Simulation summary

Q: What does r2SCAN give for ScInF6 in Fm-3m?
A: The atomic volume is 17 Å3/atom.

Q: What does HSE06+D3(BJ) give for Pt3SeS3Te2 in P3m1 (+1.2% biaxial strain in the (0001) plane)?
A: The DOS near EF (about ±0.2 eV) is 0.268 states/eV per atom, the E_strained − E_unstrained is 3.749 meV/atom and the mean in-plane stress (negative in compression) is 2.650 GPa.

Q: What does r2SCAN+SOC give for ordered Cs1.5Na1.5As in R-3m?
A: The atomic volume is 41 Å3/atom.

Task: estimate the rev-vdW-DF2 result for hcp lutetium (+2% biaxial strain in the (11-20) plane).
Answer: DOS near EF (about ±0.2 eV) 1.744 states/eV per atom, average electron speed at the Fermi level 2.855 10⁵ m/s, E_strained − E_unstrained 3.768 meV/atom and mean in-plane stress (negative in compression) 2.022 GPa

Task: estimate the PBEsol result for YLiS2 in P3m1 (remark: doubtful).
Answer: me* 0.85 m₀

Task: estimate the HSE06 result for IrNi2InB in P4/mmm.
Answer: calculated bandgap 0.0 eV

When AuCu3 (Pm-3m) is measured, the volume is 13.08 Å³/atom (diffraction).
Task: estimate the LDA result for AuCu3 in Pmmm.
Answer: atomic volume 12 Å3/atom

Q: What does PBEsol give for Na2BaSrSb2 in P-4m2 (remark: without LO-TO splitting)?
A: The ω_max(Γ) is 160 cm⁻¹.

Task: estimate the PBEsol result for Pd5Co in P-62m (+2.25% biaxial strain in the (10-10) plane, other dimensions held).
Answer: net magnetic moment μ 0.7 Bohr magnetons per atom

Q: What does PBEsol give for ordered SnSe0.5Te0.5 in Pmmn?
A: The DOS near EF (about ±0.2 eV) is 0.183 states/eV per atom.

Task: estimate the PBEsol result for B4NAs2Bi in I-4.
Answer: atomic volume 13 Å3/atom

Task: estimate the MACE-MPA-0 (machine-learned potential) result for YLa3O in Pm-3m (at 0.5 GPa).
Answer: lowest zone-center optical phonon frequency (negative if imaginary) 58.00 cm⁻¹

Task: estimate the rVV10 result for Sn2PtS3Se3 in Cm (+1% biaxial strain in the (001) plane).
Answer: E_strained − E_unstrained 1.777 meV/atom and mean in-plane stress (negative in compression) 1.188 GPa

Task: estimate the rVV10 result for Ir2Mo5Ti in P-4m2 (remark: doubtful: it includes the strain energy of another functional's geometry).
Answer: E_form -0.2 eV/atom

Q: What does rVV10 give for TiHf2S5Se in Cm (+4.5% uniaxial strain along [100])?
A: The E_strained − E_unstrained is 3.558 meV/atom and the σ (uniaxial, tension positive) is 1.012 GPa.

Q: What does HSE06 give for Al4CuAg2Ir in P3m1 (+0.8% uniaxial strain along [11-20])?
A: The DOS near EF (about ±0.2 eV) is 0.193 states/eV per atom, the E_strained − E_unstrained is 0.506 meV/atom and the σ (uniaxial, tension positive) is 1.129 GPa.